Computed values

Compound & Symmetry & Functional & Remark & Result & experiment \\
\hline
AlZnSbTe & Pmn2$_1$ & HSE06 & - & volume per atom 29.2 Å^3/atom & - \\
Nb$_2$Cu$_3$O$_8$ (001) & P-1 & r2SCAN+U & - & surface energy 0.80 J/m^2 & - \\
Cr$_5$N$_6$ & P6$_3$/mcm & r2SCAN & - & stabilization energy of the lowest collinear or noncollinear state relative to the ferromagnet 78 meV per magnetic atom & - \\
Cd$_{24}$Hg$_7$AgSe$_{32}$ & P-43m & r2SCAN+rVV10 & - & formation energy per atom -0.58 eV per atom & - \\
Sc2Ru & Fd-3m & PBEsol & - & volume per atom 18.4 Å^3/atom & - \\
WSrO$_4$ & P2$_1$/c & r2SCAN+rVV10 & - & theoretical band gap 4.28 eV & - \\
Na3MoO4 & P2/c & r2SCAN+U & - & density 4.02 g cm⁻³; energy relative to competing phases 20 meV/atom & - \\
Cs2SnSb2S6 & P-3 & r2SCAN & - & volume per atom 30.9 Å^3/atom & - \\
AgCu$_4$Nd & F-43m & r2SCAN+rVV10 & - & shear modulus μ 41 GPa; Young's modulus (Y) 109 GPa & - \\
Sc$_2$Ba$_3$O$_6$ & I4/mmm & G0W0 from r2SCAN & - & theoretical E$_g$,dir − E$_g$ (G0W0, no excitonic effects) 0.00 eV & - \\
LaAsS & Pnma & r2SCAN+rVV10 & - & density 5.74 g cm⁻³; energy relative to competing phases -101 meV/atom; cohesive energy of the solid 5.38 eV per atom; total DOS at the Fermi energy 0.00 per eV per atom & - \\
Zr$_8$SbSi$_7$O$_{32}$ & I-4 & PBE0 & the magnetic order is undecided & maximum local magnetic moment 0.13 μ_B; μ_0M_s 0.02 T & - \\
Au$_3$Pd$_5$ & Cmmm & r2SCAN & - & theoretical band gap 0.00 eV & - \\
MoNb$_3$ (211) & P4/mmm & r2SCAN & - & surface energy 2.75 J/m^2 & - \\
Li2ZrTeO6 & R3 & HSE06 & - & theoretical band gap 4.90 eV & band gap 4.06 eV \\
IrMg$_2$CuO$_6$ (001) & P1 & r2SCAN & - & surface energy 0.92 J/m^2 & - \\
MoSi2-type CuHf$_2$ (100) & - & r2SCAN & - & surface energy 2.25 J/m^2 & - \\
Cu$_3$CsS$_2$ & P-3m1 & r2SCAN & - & ε$_∞$ (r2SCAN) 4.79 & - \\
Bi$_2$Se$_3$ & C2/m & r2SCAN+rVV10 & - & magnetization M 0.00 μB/atom & - \\
CaCu5-type Fe$_5$Gd & - & r2SCAN & - & volume per atom 15.1 Å^3/atom & volume 14.36 Å³/atom (diffraction) \\
GaScZnO$_4$ & P2$_1$/m & derived from HSE06, and from the study of self-trapping (r2SCAN, with the carrier's self-interaction removed), with any spin-orbit correction & - & theoretical energy gap, corrected for any spin-orbit coupling, minus the depth of the self-trapped hole (STH) state measured from the VBM 3.03 eV & - \\
HoBiTe3 & R3m & r2SCAN+rVV10 & - & volume per atom 34.2 Å^3/atom & - \\
AlGa$_3$N$_4$ & Cm & HSE06 & - & theoretical direct gap E$_g$^dir 3.71 eV & AlGa3N4 (alloy, P63mc): band gap 3.95 eV (film, 106 nm, 300 K, spectroscopic ellipsometry) \\
NbYSi & P4/nmm & r2SCAN & - & shear modulus μ 55 GPa; Young's modulus (Y) 140 GPa & - \\